First-principles data

## BaSr4U3O14 (Cmce)
r2SCAN shifted to the HSE06 gap+SOC results
long-wavelength limit of the optical refractive index n∞: 1.94
ε_inf: 3.78
n(589 nm): 1.99
long-wavelength refractive-index anisotropy: 0.022
birefringence Δn at 589 nm: 0.017
Vd: 30

## Cs3LaPm2S6 (C2/m)
r2SCAN+rVV10 shifted to the HSE06 gap results
long-wavelength limit of the optical refractive index n∞: 2.17
ε_inf: 4.69
n(589 nm): 2.27
long-wavelength refractive-index anisotropy: 0.075
birefringence Δn at 589 nm: 0.094
Vd: 14

## Tl4V2O7 (P-3m1)
r2SCAN shifted to the HSE06 gap results
long-wavelength limit of the optical refractive index n∞: 2.28
ε_inf: 5.18
n(589 nm): 2.40
long-wavelength refractive-index anisotropy: 0.161
birefringence Δn at 589 nm: 0.208
Vd: 13

## Sr4Nb2O9 (P1)
r2SCAN shifted to the HSE06 gap results
long-wavelength limit of the optical refractive index n∞: 2.02
ε_inf: 4.08
n(589 nm): 2.07
long-wavelength refractive-index anisotropy: 0.049
birefringence Δn at 589 nm: 0.053
Vd: 28

## Li6PuO6 (R-3m)
r2SCAN shifted to the HSE06 gap results
long-wavelength limit of the optical refractive index n∞: 1.82
ε_inf: 3.31
n(589 nm): 1.86
long-wavelength refractive-index anisotropy: 0.099
birefringence Δn at 589 nm: 0.111
Vd: 25

## Rb2Cu(O2)Cl4 (I4/mmm)
r2SCAN+rVV10 shifted to the HSE06 gap results
long-wavelength limit of the optical refractive index n∞: 1.63
ε_inf: 2.66
n(589 nm): 1.66
long-wavelength refractive-index anisotropy: 0.089
birefringence Δn at 589 nm: 0.110
Vd: 29

## NiGaIO6 (P-31c)
r2SCAN shifted to the HSE06 gap results
long-wavelength limit of the optical refractive index n∞: 1.99
ε_inf: 3.94
n(589 nm): 2.03
long-wavelength refractive-index anisotropy: 0.048
birefringence Δn at 589 nm: 0.044
Vd: 32

## Cs2PdCdH6 (Fm-3m)
r2SCAN shifted to the HSE06 gap results
long-wavelength limit of the optical refractive index n∞: 2.52
ε_inf: 6.36
n(589 nm): 3.65
E_onset (direct absorption, α = 1/μm): 1.99 eV
calculated offset of the absorption onset above the band gap: 0.00 eV
E_onset (direct absorption, α = 10/μm): 2.07 eV

## K4VP2S9 (Pna21)
r2SCAN+rVV10 shifted to the HSE06 gap results
long-wavelength limit of the optical refractive index n∞: 2.10
ε_inf: 4.40
n(589 nm): 2.22
long-wavelength refractive-index anisotropy: 0.129
birefringence Δn at 589 nm: 0.162
E_onset (direct absorption, α = 1/μm): 2.61 eV

## C17H18N2O2 (P-1)
r2SCAN+rVV10 shifted to the HSE06 gap results
long-wavelength limit of the optical refractive index n∞: 1.83
ε_inf: 3.35
n(589 nm): 1.91
long-wavelength refractive-index anisotropy: 0.451
birefringence Δn at 589 nm: 0.581
Vd: 11

## C9H11NO6S (P-1)
r2SCAN+rVV10 shifted to the HSE06 gap results
long-wavelength limit of the optical refractive index n∞: 1.79
ε_inf: 3.22
n(589 nm): 1.86
long-wavelength refractive-index anisotropy: 0.395
birefringence Δn at 589 nm: 0.466
Vd: 13

## Eu5SiO4Cl6 (C2/c)
r2SCAN shifted to the HSE06 gap results
long-wavelength limit of the optical refractive index n∞: 1.84
ε_inf: 3.40
n(589 nm): 1.89
long-wavelength refractive-index anisotropy: 0.018
birefringence Δn at 589 nm: 0.020
Vd: 20

## ordered CdSe0.5S0.5 (P3m1)
r2SCAN+rVV10 shifted to the HSE06 gap results
long-wavelength limit of the optical refractive index n∞: 2.38
ε_inf: 5.66
n(589 nm): 2.60
long-wavelength refractive-index anisotropy: 0.010
birefringence Δn at 589 nm: 0.100
E_onset (direct absorption, α = 1/μm): 1.78 eV
expt.: CdSe0.5S0.5 (alloy, P63mc): refractive index = 2.35 (film, transmission)

## NaHg2Cl5 (P1)
r2SCAN+rVV10 shifted to the HSE06 gap results
long-wavelength limit of the optical refractive index n∞: 1.82
ε_inf: 3.32
n(589 nm): 1.86
long-wavelength refractive-index anisotropy: 0.202
birefringence Δn at 589 nm: 0.223
Vd: 27

## CuO (P42/mmc)
r2SCAN shifted to the HSE06 gap results
long-wavelength limit of the optical refractive index n∞: 2.52
ε_inf: 6.35
n(589 nm): 2.76
long-wavelength refractive-index anisotropy: 0.326
birefringence Δn at 589 nm: 0.404
Vd: 6.8
expt.: CuO (C2/c): electronic permittivity = 6.45 (polycrystal, ellipsometry); CuO (tenorite, C2/c): refractive index = 2.63 (at 589 nm, single value given for biaxial crystal), size of the birefringence = 0.54 (single crystal)

## CoV2O6 (Amm2)
r2SCAN+U shifted to the HSE06 gap results
long-wavelength limit of the optical refractive index n∞: 2.06
ε_inf: 4.23
n(589 nm): 2.16
long-wavelength refractive-index anisotropy: 0.121
birefringence Δn at 589 nm: 0.088
E_onset (direct absorption, α = 1/μm): 2.73 eV

## K2HoErTe4 (P2/m)
r2SCAN+rVV10 shifted to the HSE06 gap results
long-wavelength limit of the optical refractive index n∞: 2.50
ε_inf: 6.23
n(589 nm): 2.78
long-wavelength refractive-index anisotropy: 0.170
birefringence Δn at 589 nm: 0.302
E_onset (direct absorption, α = 1/μm): 2.94 eV

## C14H30CoN2O16 (P-1)
r2SCAN+U+rVV10 shifted to the HSE06 gap results
long-wavelength limit of the optical refractive index n∞: 1.66
ε_inf: 2.76
n(589 nm): 1.69
long-wavelength refractive-index anisotropy: 0.157
birefringence Δn at 589 nm: 0.179
Vd: 30

## Ra2ZrSnO6 (Fm-3m)
r2SCAN shifted to the HSE06 gap results
long-wavelength limit of the optical refractive index n∞: 2.02
ε_inf: 4.07
n(589 nm): 2.05
Vd: 42
E_onset (direct absorption, α = 1/μm): 6.05 eV
calculated offset of the absorption onset above the band gap: 0.55 eV

## SrIn2CrBr6 (P-1)
r2SCAN+U+rVV10 shifted to the HSE06 gap results
long-wavelength limit of the optical refractive index n∞: 1.94
ε_inf: 3.78
n(589 nm): 2.00
long-wavelength refractive-index anisotropy: 0.045
birefringence Δn at 589 nm: 0.050
Vd: 23

## ZrP2S6 (R3)
r2SCAN+rVV10 shifted to the HSE06 gap results
long-wavelength limit of the optical refractive index n∞: 2.53
ε_inf: 6.40
n(589 nm): 2.76
long-wavelength refractive-index anisotropy: 0.248
birefringence Δn at 589 nm: 0.318
Vd: 7.1

## Al2Sn2S5 (Pna21)
r2SCAN shifted to the HSE06 gap results
long-wavelength limit of the optical refractive index n∞: 2.62
ε_inf: 6.85
n(589 nm): 2.92
long-wavelength refractive-index anisotropy: 0.123
birefringence Δn at 589 nm: 0.276
E_onset (direct absorption, α = 1/μm): 2.49 eV

## Sr2Ti6O11N2 (Cm)
r2SCAN shifted to the HSE06 gap results
long-wavelength limit of the optical refractive index n∞: 2.27
ε_inf: 5.14
n(589 nm): 2.37
long-wavelength refractive-index anisotropy: 0.173
birefringence Δn at 589 nm: 0.217
Vd: 16

## Cs3TlCu2Br8 (P-3m1)
r2SCAN+rVV10 shifted to the HSE06 gap results
long-wavelength limit of the optical refractive index n∞: 3.24
ε_inf: 10.5
n(589 nm): 0.35
long-wavelength refractive-index anisotropy: 0.238
birefringence Δn at 589 nm: 0.086
E_onset (direct absorption, α = 1/μm): 0.58 eV